[r2SCAN meta-GGA] zinc-blende BP (F-43m), -2.4% uniaxial strain along [001]: calculated electronic band gap = 1.0 eV [experiment: unstrained BP (F-43m): band gap 2.0 eV (298 K)]
[TASK] ZnSnPb2Se4 (Pm): calculated electronic band gap = 2.1 eV
[PBE0-1/3] Cd3Hg2S2Te3 (Imm2): calculated electronic band gap = 1.7 eV
[HISS] HfLu2MgO6 (R-3), fixed MgLa2HfO6 cell: calculated electronic band gap = 6.2 eV
[LMBJ] RbNa2TeH (P4/mmm): calculated electronic band gap = 3.4 eV
[HSE06 hybrid DFT] CuAlBr4 (cuprous aluminum tetrabromide) (I-4): calculated electronic band gap = 4.2 eV [experiment: CuAlBr4 (P-42c): optical gap 4.39 eV (powder, diffuse reflectance onset)]
[GGA-PBEsol] BaB2HfO6 (R-3), +2% strain applied along the [11-20] axis: calculated electronic band gap = 4.7 eV
[DFT-LDA] MgWO4 (magnesium wolframate) (I41/a): calculated electronic band gap = 3.0 eV [experiment: MgWO4 (wolframite, monoclinic, P2/c): band gap 4.06 eV]
[HSE06 hybrid DFT] GaMoO4 (Cmmm): calculated electronic band gap = 0.0 eV
[HSE06 hybrid DFT] ZnMgGeSe2S2 (C2): calculated electronic band gap = 2.8 eV
[HSE06 hybrid DFT] wolframite-type indium orthovanadate (P2/c), +1.5% (100) biaxial strain: calculated electronic band gap = 2.9 eV
[r2SCAN meta-GGA] ScTa2Zn6 (P6/mmm): calculated electronic band gap = 0.0 eV
[TPSSh] Al2AsBi (C222): calculated electronic band gap = 1.2 eV
[HISS] AlIn5As6 (P3m1): calculated electronic band gap = 1.1 eV
[RS-DDH] ScVO4 (scandium orthovanadate) (P2/c), 3 GPa: calculated electronic band gap = 3.4 eV [experiment: ScVO4 (I41/amd) at ambient pressure: optical gap 3.49 eV (77 K, lowest band of the luminescence excitation spectrum)]
[r2SCAN+rVV10] AlSiTe (R-3m), [1-100]–[0001] shear strain: +4.5% (remark: doubtful: two programs disagree under rev-vdW-DF2): calculated electronic band gap = 1.0 eV